First-principles data

Within DFT (PBEsol), AlPO4 (I-4) is found to have a lowest optical phonon at the zone centre (negative if imaginary) of 122.2 cm⁻¹.

Zr (Fm-3m) was studied in DFT (PBE), where its volume equals 23.2 Å³ per atom. As measured, Zr (Im-3m) has a volume of 23.72 Å³/atom (diffraction).

hcp Cd (P63/mmc) (+1.6% uniaxial strain along [0001], other dimensions held) was studied in PET-OMat-S (machine-learned potential) (remark: doubtful: it relaxed to a cell whose proportions differ from the given one's by over 8%), where its lowest optical phonon at the zone centre (negative if imaginary) equals 28.07 cm⁻¹.

Within HSE06 hybrid DFT, 2H-Si is found to have a calculated smallest direct gap of 1.722 eV. Experimentally, Si (phase not stated) has a smallest direct gap of 3.4 eV (4.2 K, at the Γ point).

Within PET-OMat-S+D3(BJ) (machine-learned potential), SrMg2Sb2 (P-3m1) (ε_biax = +2% in the (0001) plane) is found to have an energy relative to the unstrained cell of 6.448 meV/atom and a mean in-plane stress, positive in tension of 1.690 GPa.

WMo2 (I4/mmm) was studied in DFT (PBE), where its density of states within about 0.2 eV of the Fermi level equals 0.570 states/eV per atom and its mean Fermi velocity equals 7.024 10⁵ m/s.

Within DFT (PBE), altaite (PbTe) is found to have a Poisson's ratio (Hill average) of 0.241, a longitudinal speed of sound in a polycrystal of 3.007 km/s, a transverse speed of sound in a polycrystal of 1.756 km/s and an elastic Debye temperature of 176.8 K. Measurements on it find a Poisson's ratio of 0.26, a longitudinal speed of sound of 2910 m/s, or 2.91 km/s (rock-salt, ultrasonic), a transverse speed of sound of 1610 m/s (rock-salt, ultrasonic) and a Debye temperature of 127 K (NaCl type, 298 K, diffraction, X-ray Debye-Waller factors).

Y2LuB6 (R-3m) was studied in DFT (PBEsol), where its density of states within about 0.4 eV of the Fermi level equals 0.316 states/eV per atom, its shear modulus (Hill average) equals 166.8 GPa, its Young's modulus (Hill average) equals 381.0 GPa, its energy of mixing from YB2 and LuB2 in the P6/mmm structure equals 7.147 meV/atom, its Poisson's ratio (Hill average) equals 0.142 and its longitudinal speed of sound in a polycrystal equals 7.734 km/s.

Within DFT-LDA, TiSi3C4 (P-4m2) (ε_biax = +2% in the (001) plane) is found to have a calculated band gap of 1.00 eV.

TaNbN (P3m1) was studied in r2SCAN meta-GGA, where its lowest optical phonon at the zone centre (negative if imaginary) equals 116.8 cm⁻¹.

Within DFT (PBEsol), zinc-blende CuCl (F-43m) is found to have a mean electron effective mass of 0.20 electron masses. Experimentally, CuCl (F-43m) has an electron mass of 0.5 m_e (quoted handbook value).

2H-AlN was studied in DFT (PBEsol), where its lowest optical phonon at the zone centre (negative if imaginary) equals 233.4 cm⁻¹, its mean lattice thermal conductivity at 300 K equals 311.0 W/(m K), its lattice thermal conductivity across the c axis at 300 K equals 320.5 W/(m K), its lattice thermal conductivity along the c axis at 300 K equals 292.0 W/(m K) and its mean lattice thermal conductivity at 300 K with a single isotope of each element equals 311.4 W/(m K). When it is measured, the thermal conductivity is 260 W/(m K) (ceramic, >99.8% purity), the thermal conductivity is 170 W/(m K) (packaging material) and the thermal conductivity is 180 W/(m K) (ceramic, sintered).

ordered HgTe0.25Se0.75 (P-43m) was studied in PET-OMAD-S (machine-learned potential), where its volume equals 30.3 Å³ per atom.

sellaite (MgF2) was studied in PET-OMat-S (machine-learned potential), where its volume equals 11.4 Å³ per atom. In the lab, MgF2 (P42/mnm) shows a volume of 10.88 Å³/atom (diffraction).

Ba3SrN2Br2 (Pm) was studied in GLLB-SC (remark: doubtful), where its hole mass (harmonic mean over directions) equals 1.862 m_e.

TiTaNbAl5 (P4/mmm) was studied in PET-OMAD-S (machine-learned potential) (remark: without LO-TO splitting), where its highest zone-center phonon frequency equals 321 cm⁻¹.